Calculated properties

We ran DFT (LDA) on monoclinic Al1 Cu4 Li1 [C2/m] and found that its electronic density of states near the Fermi level (within about 0.2 eV) is 0.289 states/eV per atom.

When GaAl4P4As [R3m] is calculated with WC, the calculated smallest valence-to-conduction band gap at the same k-point is 1.819 eV.

We ran r²SCANh on monoclinic Al4 As8 Ga3 In1 [C2] (at 4.5 GPa) and found that its calculated E_g is 1.88 eV.

We ran DFT-PBEsol on cubic Cr1 Ni3 S4 [P-43m] and found that its compression modulus is 64 GPa.

When MoReS3Se [P3m1] is calculated with DFT (LDA) (remark: doubtful: it includes the strain energy of another functional's geometry), the enthalpy of formation is -0.67 eV per atom.

We ran DFT-r2SCAN on a 2D sheet of Cd1 O6 Pb5 and found that its mean NN distance is 2.251 Å, its vertical distance between the top and bottom atoms is 2.484 Å, its cell parameter a is 4.260 Å, its length of lattice vector b is 11.50 Å and its average nearest-neighbor distance at the 4-coordinate Pb site is 2.334 Å.

When tetragonal distrontium iridium tetroxide [P4/mmm] (-3% (100) biaxial strain, out-of-plane dimension fixed) is calculated with DFT-r2SCAN, the calculated E_g is 0.64 eV. In experiments on unstrained Sr2IrO4 (K2NiF4-type layered perovskite, I41/acd), the band gap is 0.41 eV (single crystal, 10 K, reflectance spectroscopy with Kramers-Kronig analysis).

When orthorhombic chlorogermane [Cmc21] (at 1 GPa) is calculated with rVV10, the electron band mass is 0.48 m_0.

We ran DFT-HSE06 on MoSn3Se8 [P3m1] and found that its calculated E_g is 0.00 eV.

When rhombohedral C3 Hf1 Si1 Ta2 [R3m] is calculated with DFT-r2SCAN, the enthalpy of formation is -0.47 eV per atom.

We ran SevenNet-0+D3(BJ) (machine-learned potential) on monoclinic Al2 Ga1 Se3 [C2/m] and found that its enthalpy of formation is -0.63 eV per atom.

We ran DFT-HSE06 on chalcopyrite silver aluminum sulfide (under biaxial strain of +1% in the (100) plane) and found that its c-axis length is 10.48 Å, its theoretical density is 3.842 g/cc, its mean NN distance is 2.342 Å, its shortest S–neighbor distance in the first coordination shell is 2.261 Å, its largest S–ligand distance in the first coordination shell is 2.583 Å and its (100) out-of-plane strain is -1.293 %. In the lab, unstrained AgAlS2 (chalcopyrite, I-42d) shows a = 5.695, c = 10.26 Å and a density of 3.94 g/cm³.

When VIrCoGe [P4mm] is calculated with DFT-PBEsol, the electronic density of states near the Fermi level (within about 0.2 eV) is 1.356 states/eV per atom and the ⟨v_F⟩ is 1.946 10⁵ m/s.

When tetragonal Ag2 Pd5 Se1 [I4mm] is calculated with vdW-DF-C09, the calculated E_g is 0.00 eV.

We ran DFT-HSE06 on La6AgAuO12 [C2/m] (-4.5% biaxial strain in the (001) plane) and found that its calculated E_g is 2.71 eV.

When tetragonal Ga1 O2 Sb1 Se1 [P4mm] (under biaxial strain of +0.75% in the (001) plane) is calculated with DFT-PBEsol, the median of the optical transition energies is 4.199 eV, the E_strain is 1.261 meV/atom and the ⟨σ_∥⟩ (tension positive) is 1.738 GPa.

We ran DFT-PBEsol on orthorhombic Mg1 S4 V2 [Imm2] (at 4 GPa) and found that its volume is 15.7 Å³/atom.

When rhombohedral In2 Mg3 Pt2 [R-3m] is calculated with DFT-r2SCAN, the volume is 19.2 Å³/atom.

We ran DFT-PBEsol on rhombohedral Be4 Cd1 Se2 Te3 [R3m] and found that its hole effective mass m_h* harmonically averaged over directions is 0.309 m_0.

We ran DFT-PBEsol on triclinic Cd8 Mg2 S1 Se1 Te8 [P1] (at 6 GPa) and found that its hole effective mass m_h* harmonically averaged over directions is 0.223 m_0.

When tetragonal aluminum monoxide [P41212] is calculated with DFT-PBEsol, the calculated E_g is 3.02 eV.

When monoclinic Ag2 In3 Sn1 [C2/m] is calculated with optB88-vdW, the volume is 24.0 Å³/atom.

We ran DFT-PBEsol on monoclinic Al1 In1 N4 Sc2 [P2/m] and found that its compression modulus is 212 GPa.

When rhombohedral B2 O6 Sr1 Tl1 [R-3] is calculated with DFT-r2SCAN, the volume is 13.1 Å³/atom.

When tetragonal Al5 Co4 Mo1 [P4/mmm] (under biaxial strain of -2.4% in the (001) plane) is calculated with DFT-r2SCAN (remark: doubtful), the E_strain is 5.981 meV/atom.

When C6H8N10O10 [P-1] (+1% biaxial strain in the (001) plane) is calculated with HSE06+D3, the calculated smallest valence-to-conduction band gap at the same k-point is 3.624 eV, the E_strain is -0.076 meV/atom and the ⟨σ_∥⟩ (tension positive) is 0.289 GPa.

We ran SG4 on orthorhombic copper aluminum disulfide [Pmn21] and found that its volume is 18.1 Å³/atom. Experiment gives CuAlS2 (I-42d) a volume of 18.38 Å³/atom (diffraction).

We ran vdW-DF-cx on cubic silicon tetrachloride [I-43m] and found that its calculated smallest valence-to-conduction band gap at the same k-point is 5.872 eV.

We ran HSEsol on Sr2Mn4Si3Ge [Amm2] and found that its calculated E_g is 0.00 eV.

We ran DFT-r2SCAN on orthorhombic Cu2 Rh1 [Cmcm] (in the NiCu2 lattice) and found that its electronic density of states near the Fermi level (within about 0.2 eV) is 0.914 states/eV per atom, its Voigt–Reuss–Hill shear modulus is 83.43 GPa, its Young's modulus (Voigt–Reuss–Hill average) is 230.9 GPa, its Voigt-Reuss-Hill Poisson ratio ν_VRH is 0.384, its longitudinal wave velocity of the polycrystalline aggregate is 6.201 km s⁻¹ and its polycrystalline transverse sound velocity is 2.692 km s⁻¹.

When cubic Ag3 Pd5 Sn4 Zr4 [P-43m] is calculated with MS2, the electronic density of states near the Fermi level (within about 0.4 eV) is 0.330 states/eV per atom.

When La3Ru2Si3 [C2/m] is calculated with DFT-HSE06 (remark: doubtful: it includes the strain energy of another functional's geometry), the enthalpy of formation is -0.69 eV per atom.